Simulation summary

compound  space group  system  method  remark  highest-frequency Γ mode without LO–TO splitting [cm⁻¹]  experiment
trigonal As5 In6 P1  P3m1  -2.4% biaxial strain in the (0001) plane  GFN1-xTB (tight binding)  without LO-TO splitting  345  -
rhombohedral Cu1 Ge4 Se3 Te2  R3m  -  PET-OMAD-S (machine-learned potential)  without LO-TO splitting  179  -
monoclinic Cd3 S5 Se3 Zn5  Cm  -  SevenNet-0 (machine-learned potential)  without LO-TO splitting  284  -
tetragonal Ga1 In1 Se2  P4/mmm  -  DFT-PBEsol  without LO-TO splitting  157  -
tetragonal N2 Ti1 Zr1  P4/mmm  -  DFT-PBEsol  without LO-TO splitting  580  -
zinc blende BP  -  -  DFT-PBE  without LO-TO splitting  801  highest zone-centre phonon = 794 cm⁻¹ (zinc blende, 300 K, Raman scattering)
trigonal Cd3 S2 Se3 Te1 Zn3  P31m  -  PET-OMat-S (machine-learned potential)  without LO-TO splitting  279  -
ScAlN2  P4/mmm  -1.6% biaxial strain in the (110) plane  DFT-r2SCAN  without LO-TO splitting  691  -
cubic Al1 Co4 Li1 Se8  F-43m  -  DFT-PBEsol  without LO-TO splitting  364  -
trigonal Mg3Sb2  -  -2.25% biaxial strain in the (0001) plane  DFT-r2SCAN  without LO-TO splitting  264  -
LiPdGa2  Fm-3m  at 5 GPa  DFT-r2SCAN  without LO-TO splitting  380  -
tetragonal Al2 P1 Sb1  P-4m2  on the lattice of Al2AsSb  DFT-PBEsol  without LO-TO splitting  352  -
zinc blende ZnS  F-43m  +1% biaxial strain in the (001) plane  DFT-PBE  without LO-TO splitting  260  unstrained ZnS (F-43m): highest zone-centre phonon = 277.5 cm⁻¹ (16 K, Raman scattering)
β-InSe  -  -0.8% biaxial strain in the (0001) plane  DFT (LDA)  without LO-TO splitting  232  unstrained InSe (P63/mmc): highest zone-centre phonon = 227 cm⁻¹ (micro-Raman at room temperature)
trigonal Bi2 Ca1 Mg2  P-3m1  +3% uniaxial strain along [0001], other dimensions held  DFT (LDA)  without LO-TO splitting  233  -
GaAl4P5  R3m  -  PET-OMat-S (machine-learned potential)  without LO-TO splitting  466  -
tetragonal Cs2 Ge1 I6 Sn1  P4/mmm  -  PET-MAD-S 1.6 (machine-learned potential)  without LO-TO splitting  122  -
orthorhombic P2 Ta1 V1  Imm2  -  MACE-MPA-0 (machine-learned potential)  without LO-TO splitting  382  -
rutile-type SiO2  -  -  DFT-PBEsol  without LO-TO splitting  926  highest zone-centre phonon = 966.2 cm⁻¹ (Raman)
trigonal Cl1 N1 Zn2  P3m1  -  vdW-DF-cx  without LO-TO splitting  592  -
tetragonal K1 Na1 Se6 Ta2  P4/mmm  -  DFT-PBEsol  without LO-TO splitting  259  -
rhombohedral C1 Mn1 O3  R-3c  at 5 GPa  MACE-MPA-0 (machine-learned potential)  without LO-TO splitting  1345  C1 Mn1 O3 (rhodochrosite (calcite type), R-3c) at ambient pressure: highest zone-centre phonon = 1419 cm⁻¹ (300 K, Raman spectroscopy)
tetragonal Ag1 K1 Na2 O2  I4mm  -  DFT-PBE  without LO-TO splitting  501  -
rhombohedral Al1 Ga1 In2 Sb4  R3m  -  DFT-PBEsol  without LO-TO splitting  310  -
B3 AlAs  -  +1.5% shear strain between [001] and [110]  DFT-PBE  without LO-TO splitting  348  unstrained AlAs (zinc blende, F-43m): highest zone-centre phonon = 363 cm⁻¹ (Raman)
Pb3BPO3  P63/mmc  -  SevenNet-0 (machine-learned potential)  without LO-TO splitting  1136  -
rhombohedral Mg1 O2 Zn1  R-3m  +1% uniaxial strain along [0001]  DFT-PBEsol  without LO-TO splitting  612  -
orthorhombic Al1 Ga1 P1 Sb1  Pmm2  -  DFT-PBEsol  without LO-TO splitting  396  -
cubic Hf1 O6 Sr2 Zr1  Fm-3m  -  SevenNet-0 (machine-learned potential)  without LO-TO splitting  835  -
tetragonal Nb1 P1  I41md  -  DFT-r2SCAN  without LO-TO splitting  389  highest zone-centre phonon = 391 cm⁻¹ (single crystal, Raman at room temperature)
tetragonal Au1 Ga2  P4/mmm  -  PET-OMat-S (machine-learned potential)  without LO-TO splitting  248  -
ReSSe  P-6m2  -  PBE+D3(BJ)  without LO-TO splitting  342  -